Calculated properties

When ScPb2TaO6 [#38] (-1% isotropic strain within the (001) plane) is calculated with PET-OMat-S (machine-learned potential) (remark: without LO-TO splitting), the ω_max(Γ) is 745 cm-1. Experimentally, unstrained ScPb2TaO6 (Fm-3m) has a highest zone-centre phonon of 830 cm⁻¹ (Raman scattering).